CaHgGeSb2 (P-6m2, #187)
functional: r2SCAN+rVV10
remark: doubtful: it includes the strain energy of another functional's geometry
ΔEf: -0.20 eV per atom

AlBNAs (P3m1, #156)
functional: SevenNet-0 (machine-learned potential)
compression modulus: 141 GPa

VTaTe4 (P2/m, #10)
functional: DFT (PBEsol)
density: 8.152 g/cc
⟨dNN⟩: 2.713 angstrom
a: 6.286 angstrom
unit-cell parameter b: 3.619 angstrom
length of lattice vector c: 6.647 angstrom
lattice angle β of the conventional cell: 90.01 deg

HfSi5N8 (Pm)
functional: DFT (PBEsol)
V/N: 11.5 Å3/atom

Al4InN5 (R-3m, #166)
functional: DFT (PBEsol)
computed minimum direct band gap: 3.229 eV
measured: Al0.8In0.2N (alloy, P63mc): band gap 4.44 eV (film, in the basal plane, 300 K, spectroscopic ellipsometry)

FeRu (Pm-3m)
functional: DFT (PBEsol)
V/N: 12.5 Å3/atom

Pb2GeSiO8 (Cmm2, #35), in the unit cell of Sn2GeSiO8
functional: DFT (PBEsol)
⟨dNN⟩: 1.846 angstrom
⟨d⟩ from the Pb site to its 6 NNs: 2.093 angstrom

cubic SrZrO3 (Pm-3m)
functional: DFT (PBEsol)
structural energy difference relative to the Imma form: 49.52 meV per atom

CuInS2 (I-42d, #122), in the unit cell of CuGaS2
functional: TASK
computed minimum direct band gap: 1.354 eV
measured: unstrained CuInS2 (I-42d): band gap 1.5 eV (optical absorption and thermoreflectance)

AlGa4PAs4 (Cm, #8)
functional: rSCAN
remark: doubtful: it includes the strain energy of another functional's geometry
ΔEf: -0.50 eV per atom

Bi2Al4O9 (Pbam, #55), under biaxial strain of -0.75% in the (001) plane
functional: LAK
computed energy gap: 3.27 eV

AuScTe2 (R3m, #160)
functional: PW91
DOS within ~0.2 eV of EF: 0.432 states/eV per atom
Fermi velocity averaged over the Fermi surface: 2.393 10⁵ m/s

CsKAgScCl6 (F-43m, #216)
functional: r2SCAN meta-GGA
V/N: 28.0 Å3/atom

Mg2CrWO8 (Amm2)
functional: DFT (PBEsol)
electron effective mass m*: 3.20 m0

TiMo3S8 (P-6m2, #187)
functional: rVV10
V/N: 18.8 Å3/atom

m-ZrO2, under biaxial strain of +2% in the (001) plane
functional: rigid-ion Morse (force field)
strain energy Es: 15.46 meV per atom
mean in-plane stress (negative in compression): 10.32 GPa